First-principles data

| formula | symmetry | system | method | result | observed |
|---|---|---|---|---|---|
| chalcopyrite CuTlSe2 | - | under biaxial strain of -0.75% in the (001) plane | MACE-MPA-0 (machine-learned potential) | volume 26.5 Å³/atom | unstrained CuTlSe2 (I-42d): volume 24.81 Å³/atom (diffraction) |
| MgHgZnTe3 | Imm2 | [010] axis strained by +2%, remaining dimensions unchanged | PBEsol | mean electron mass 0.07 m_e | - |
| Fe5Ni3 | Cmmm | under biaxial strain of +2.4% in the (100) plane | PBE | density of states within about 0.2 eV of the Fermi level 1.167 states/eV per atom; spin polarisation near the Fermi level 15.09 %; largest spin moment on one atom 2.175 μB | - |
| InB2N2P | P3m1 | - | mBJ+SOC | calculated smallest direct gap 1.243 eV | - |